rock-salt YS [Fm-3m] / PET-OMAD-S (machine-learned potential) / volume: 20 Å³/atom; vs expt.: volume 20.65 Å³/atom (diffraction)